Calculated properties

[r²SCAN] Ag2ScBO4 (No. 82): calculated band gap = 1.3 eV
[HSE12s] MoN (P63/mmc), +1% uniaxial strain along [0001]: calculated band gap = 0.0 eV [observed: unstrained MoN (P63mc): band gap 0 eV (a metal, no gap)]
[AM05] Fr2ZnCdI6 (No. 164): calculated band gap = 2.0 eV
[GGA-PBEsol] Ba2Se2S (No. 2): calculated band gap = 1.5 eV